Simulation summary

Formula; Symmetry; Case; Functional; Remark; Calculated energy gap [eV]; experiment
S; P3_121; -; PBE0; -; 3.52; S (Fddd): band gap 2.6 eV (300 K)
Si2GeN4; P21/m; (010) surface, 7.5 Å film; MS2; -; 1.11; -
Hf2TaNbC4; C2/m; (010) facet, 4.8 Å film; DFT (PBE); -; 0.00; -
CsHF2; -; (100) film, about 9 Å thick (on the ordered crystal's own axes); HSE06 hybrid DFT; -; 8.11; -
tetragonal ZrO2; -; (100) facet, 9.0 Å film; DFT (PBE); -; 3.02; bulk ZrO2 (tetragonal, P42/nmc): band gap 5.8 eV
TaNbP2; Imm2; (100) facet, 8.3 Å film; HSE03; -; 0.00; -
2H-SiGe; -; (10-10) facet, 6.8 Å film, hydrogen-capped; HSE06@PBE; doubtful: differences from other cells or methods may come from unequal k-meshes, smearings or other settings; 1.72; Si0.5Ge0.5 (alloy, amorphous): optical gap 1.43 eV (film, hydrogenated a-Si,Ge:H, about 50 at.% Ge, magnetron sputtered, Tauc plot)
Fe2CoNi2; I4/mmm; (110) facet, 7.0 Å film; r2SCAN meta-GGA; -; 0.00; -
Cd3F2Cl4; I4/mmm; -; HSE06@PBE; -; 4.01; -
SrCaZn4P4; C2/m; (010) facet, 8.0 Å film; r²SCAN+D3(BJ)-ATM; -; 1.60; -
PbBrI; R3m; freestanding sheet, 3 layers; LDA (VWN); -; 2.17; -
zinc blende SiC; -; (110) facet, 15.4 Å film, hydrogen-capped; DFT (PBEsol); -; 1.56; bulk SiC (3C, F-43m): band gap 2.3 eV (indirect)
HfZrTi2O8; I-4; -; r2SCAN meta-GGA; -; 3.66; -
Na3Sn; I4/mmm; (100) facet, 4.8 Å film; r²SCAN+SOC; -; 0.00; -
rutile TiO2; -; -; HSE06 hybrid DFT; -; 3.32; band gap 3.0 eV (rutile, bulk)
In3Al2P5; Cm; -; HSE06@PBE; -; 1.90; In3Al2P5 (alloy, P63mc): band gap 2.23 eV (nanostructure, 300 K, photoluminescence)